Computed values

formula & space group & case & functional & remark & result & measured \\
\hline
VB2 & P63/mmc & - & DFT-PBE & - & density of states N(E) averaged over approximately E$_F$ ± 0.4 eV 0.238 states/eV per atom & - \\
t-Te & - & uniaxial [1-100] strain of +2.4%, laterally clamped & DFT (LDA) & doubtful: the gap is so narrow that the bands may be crossed or inverted & calculated minimum direct band gap 0.079 eV & unstrained Te (P3121): band gap 0.34 eV (direct) \\
PbZrBa$_2$O$_6$ & No. 225 & (001) biaxial strain, ε = -1% & DFT-PBEsol & - & calculated bandgap 2.1 eV & - \\
Sc6InAlN8 & P-42m & - & DFT-HSE06 & - & calculated bandgap 3.5 eV & - \\
CoFeB & No. 57 & - & revPBE & - & calculated bandgap 0.0 eV & - \\
PdPt$_3$Ge$_2$Si$_2$ & No. 6 & (010) biaxial strain, ε = +0.75% & DFT (LDA) & - & density of states N(E) averaged over approximately E$_F$ ± 0.2 eV 0.256 states/eV per atom; ΔE vs. the undeformed cell 1.079 meV atom⁻¹; average in-plane normal stress (+ tensile, − compressive) 1.617 GPa & - \\
Hf$_3$ZrSi$_4$ & No. 47 & - & DFT-PBE & doubtful: it includes the strain energy of another functional's geometry & ΔH$_f$ -0.5 eV/atom & - \\
RuB2 & Pmmn & - & DFT-r2SCAN & - & V/N 9 Å3/atom & volume 8.97 Å³/atom (diffraction) \\
VAlAs$_2$I$_2$ & No. 8 & - & PBE+D3(BJ) & - & density of states N(E) averaged over approximately E$_F$ ± 0.2 eV 0.297 states/eV per atom; degree of spin polarisation around E$_F$ 18.93 %; max. atomic spin moment m$_s$ 0.802 Bohr magnetons & - \\
Bi$_2$Ag$_3$SbS$_6$ & No. 164 & - & r²SCAN+D3(BJ) & doubtful: it includes the strain energy of another functional's geometry & ΔH$_f$ -0.3 eV/atom & - \\
BiSb$_3$Te$_6$ & - & sheet & r²SCAN+rVV10 & - & ionization energy 5.3 eV & - \\
Cd2CrMnF10 & P21/c & - & PBE+U & - & lattice constant a 7.877 angstrom; b-axis lattice constant 6.461 angstrom; c lattice constant 9.048 angstrom; conventional unit cell angle β 115.7 deg & - \\
Ca$_2$KCsAs$_2$ & No. 47 & - & PET-MAD-S 1.6 (machine-learned potential) & - & V/N 38 Å3/atom & - \\
Hf2RuN3 & I4/mmm & - & TPSS & - & density of states N(E) averaged over approximately E$_F$ ± 0.2 eV 0.263 states/eV per atom & - \\
SnSiC$_2$ & No. 160 & - & DFT-PBE & - & lattice constant a 3.348 angstrom; c lattice constant 16.51 angstrom; crystal density 5.308 g/cm³; mean NN distance 1.961 angstrom & - \\
V$_6$GeSi & No. 200 & - & LAK & - & calculated bandgap 0.0 eV & - \\
Ti$_4$MgO$_8$ & No. 166 & +1.5% biaxial strain in (0001), no Poisson relaxation & DFT-PBEsol & - & mean NN distance 2.009 angstrom; shortest Mg–neighbor distance in the first coordination shell 2.169 angstrom; longest Mg–X distance (X = first-shell neighbor) 2.169 angstrom & - \\
HgMnRbCsF$_6$ & No. 131 & - & LDA+U & - & max. atomic spin moment m$_s$ 4.398 Bohr magnetons & - \\
SnI$_2$ & - & sheet & DFT (LDA) & - & ionization energy 6.3 eV & - \\
marcasite-type FeP$_2$ & - & (001) biaxial strain, ε = +3% & DFT-PBEsol & - & average in-plane normal stress (+ tensile, − compressive) 14.11 GPa & - \\
α-quartz GeO2 & P3121 & +1.5% uniaxial strain along [11-20] & DFT-PBE & - & V/N 14 Å3/atom & unstrained GeO2 (P3121): volume 13.54 Å³/atom (298 K, diffraction) \\
MnP-type FeP & Pnma & - & vdW-DF-cx & - & calculated bandgap 0.0 eV & - \\
Cu$_2$O & No. 166 & uniaxial strain ∥ [1-100]: -1.2% & PET-OMAD-S (machine-learned potential) & - & V/N 21 Å3/atom & unstrained Cu2O (Pn-3m): volume 12.97 Å³/atom (diffraction) \\
AlB$_2$P$_2$As & No. 156 & - & DFT-PBEsol & - & V/N 15 Å3/atom & - \\
ScTeCl & - & sheet, +3.6% uniaxial strain in its plane, at right angles to a shortest lattice vector & DFT-HSE06 & - & conduction band minimum below the vacuum level 4.5 eV & - \\
wurtzite SiGe & P63mc & -0.8% biaxial strain in the (0001) plane & DFT-r2SCAN & - & calculated bandgap 0.7 eV & Si0.5Ge0.5 (alloy, amorphous): optical gap 1.45 eV (film, hydrogenated a-Si,Ge:H, about 50 at.% Ge, glow discharge, Tauc plot) \\
Sb$_2$OTe$_2$ & - & sheet, in-plane strain: -1.5%, biaxial & HSE06@PBE & - & calculated minimum direct band gap 1.473 eV & - \\
Mg$_3$P$_2$ & No. 164 & - & r²SCAN+D3(BJ) & - & ΔH$_f$ -0.8 eV/atom & Mg3P2 (Ia-3): formation enthalpy -464 kJ/mol (298 K) \\
Ti4AlCN4 & R3m & - & DFT-PBE & - & crystal density 4.971 g/cm³; mean NN distance 2.111 angstrom; lattice constant a 3.003 angstrom; c lattice constant 36.76 angstrom; average of the 6 shortest interatomic distances from the Al site 2.111 angstrom & - \\
GaS & - & sheet & DFT-PBEsol & - & conduction band minimum below the vacuum level 3.7 eV & - \\
Au$_4$NBr & No. 119 & - & DFT-PBEsol & - & density of states N(E) averaged over approximately E$_F$ ± 0.2 eV 0.196 states/eV per atom & - \\
TaSi$_2$CGe$_2$ & No. 156 & in the PbSi$_2$CGe$_2$ lattice & AM05 & - & density of states N(E) averaged over approximately E$_F$ ± 0.2 eV 0.459 states/eV per atom & - \\